K₄Ag₂AsBi (Amm2, no. 38)
functional: PET-MAD-S 1.6+D3(BJ) (machine-learned potential)
remark: without LO-TO splitting
ω_max(Γ): 207 cm-1

Al₃InGaN₅ (R3m, no. 160)
functional: SevenNet-l3i5 (machine-learned potential)
remark: without LO-TO splitting
ω_max(Γ): 832 cm-1

CdHgSnSe₄ (I4̄, no. 82)
functional: PET-OMat-S (machine-learned potential)
remark: without LO-TO splitting
ω_max(Γ): 222 cm-1

MoCrS4 (P-6m2)
functional: LDA
remark: without LO-TO splitting
ω_max(Γ): 510 cm-1

Ti₄AlN₃ MAX phase, (0001)-plane biaxial strain: +1%
functional: PET-MAD-S 1.6 (machine-learned potential)
remark: without LO-TO splitting
ω_max(Γ): 584 cm-1
lab value: unstrained Ti4AlN3 (P63/mmc): highest zone-centre phonon = 596 cm⁻¹ (highest Raman-active mode, E1g, Raman spectroscopy)

zincblende BeSe (F4̄3m, no. 216), uniaxial strain ε = -1.2% along [111]
functional: GGA-PBEsol
remark: without LO-TO splitting
ω_max(Γ): 523 cm-1
lab value: BeSe (F-43m): highest zone-centre phonon = 501 cm⁻¹ (film, Raman scattering)

WNiP₂ (P3̄m1, no. 164)
functional: PET-OMat-S (machine-learned potential)
remark: without LO-TO splitting
ω_max(Γ): 384 cm-1

AuCu3-type YSn₃ (Pm3̄m, no. 221), -3.6% uniaxial deformation along [111], cell otherwise fixed
functional: optB88-vdW
remark: without LO-TO splitting
ω_max(Γ): 151 cm-1

Si3C (R3m), -3% uniaxial strain along [0001]
functional: r²SCAN
remark: without LO-TO splitting
ω_max(Γ): 768 cm-1

CeB₃C₃ (R3m, no. 160)
functional: PET-OMat-S (machine-learned potential)
remark: without LO-TO splitting
ω_max(Γ): 1259 cm-1

CaCdF₄ (P4/mmm, no. 123), (100)-plane biaxial strain: +1.6%
functional: GGA-PBE
remark: without LO-TO splitting
ω_max(Γ): 366 cm-1

Ga₂ScAlO₆ (R3, no. 146)
functional: MACE-MPA-0 (machine-learned potential)
remark: without LO-TO splitting
ω_max(Γ): 656 cm-1